First-principles data

Task: estimate the HSE06+D3 result for cubic Al2FeO4 (space group Fd-3m, #227) (remark: D3 may have made this false; in its own antiferromagnetic order).
Answer: total magnetic moment per atom 0.0 μB/atom

Task: estimate the vdW-DF2 result for Heusler AlNbNi2.
Answer: total magnetic moment per atom 0.0 μB/atom

Q: What does r2SCANh give for 1T-CrTe2 (remark: in its own antiferromagnetic order)?
A: The total magnetic moment per atom is 0.0 μB/atom.
When it is measured, the saturation moment per atom is 0.5667 μB.

Task: estimate the DFT-LDA result for tetragonal CuGd2O4 (space group I4/mmm, #139) (remark: in its own antiferromagnetic order).
Answer: total magnetic moment per atom 0.0 μB/atom